DFT results

Calculations on thallic phosphate in I-4 with DFT (PBEsol) (remark: without LO-TO splitting) yield a highest Γ-point phonon frequency of 979 cm-1. With DFT (r2SCAN), we obtain for PdF4 in Fdd2 (+2.4% biaxial strain in the (001) plane) (remark: doubtful) a one-third of the trace of the high-frequency dielectric tensor of 4.104 and a long-wavelength refractive index n_∞ averaged over polarisation directions of 2.026. Calculations on As2SSe2 in R-3m (-2.25% biaxial strain in the (0001) plane, other dimensions held) with HSE06+D3(BJ) yield a calculated E_g (direct) of 0.762 eV. With DFT (r2SCAN), we obtain for Zr2TiCo6Ge3 in Immm a ΔE_f of -0.46 eV atom⁻¹. Calculations on dimagnesium silicide in Fm-3m (-1.5% biaxial strain in the (110) plane) with PET-OMAD-S (machine-learned potential) yield a volume of 20.6 Å³/atom. When unstrained Mg2Si (Fm-3m) is measured, the volume is 21.22 Å³/atom (diffraction). Calculations on Ba2NiSbO6 in Fm-3m with DFT (PBEsol) yield a mean density of states in a window of roughly ±0.2 eV centred on E_F of 0.215 states/eV per atom. Calculations on RbLiCdS2 in P3m1 with PET-MAD-S 1.6 (machine-learned potential) yield a ΔE_f of -1.25 eV atom⁻¹. Calculations on ScHfAuZn in P4mm with DFT (PBEsol) yield a bulk modulus of 115 GPa. Calculations on ordered In0.25Ga0.75P0.25Sb0.5As0.25 in Pmm2 (-1% uniaxial strain along [001]) with hybrid DFT (HSE06) yield a min. optical phonon freq. at Γ (imag. as negative) of 58.26 cm-1. With DFT (PBEsol), we obtain for Ba4H4AtCl3 in I4mm a bulk modulus of 28 GPa. With MACE-MPA-0 (machine-learned potential), we obtain for ScNbP2 in R3m a Voigt–Reuss–Hill shear modulus of 75.57 GPa, an aggregate Young's modulus Y (VRH) of 182.6 GPa, an elastic stiffness coefficient c11 of 182.9 GPa, an elastic stiffness coefficient c12 of 28.36 GPa, an elastic stiffness coefficient c13 of 79.97 GPa and an elastic stiffness coefficient c33 of 220.7 GPa. With DFT (LDA), we obtain for LiRhSSe in R3m a volume of 17.0 Å³/atom. With DFT (PBEsol), we obtain for beryllium in P6_3/mmc a volume of 7.9 Å³/atom. Measurements on it find a volume of 8.11 Å³/atom (diffraction). With N12-SX, we obtain for SrMg2P2 in P-3m1 (+2.4% uniaxial strain along [0001]) a calculated E_g (direct) of 2.978 eV, an E(ε) − E(0) of 3.936 meV atom⁻¹ and a uniaxial tensile stress (negative in compression) of 2.367 GPa. With DFT (r2SCAN), we obtain for TiMo2NbC2 in Pm a ρ of 7.636 g/cm3, a mean NN distance of 2.104 angstrom, an a-axis lattice constant of 4.772 angstrom, a b lattice parameter of 3.076 angstrom, a unit-cell parameter c of 5.285 angstrom and a lattice parameter β (conventional cell) of 90.69 °. Calculations on HgHfCl6 in R-3 with hybrid DFT (HSE06) yield a calculated E_g (direct) of 3.448 eV.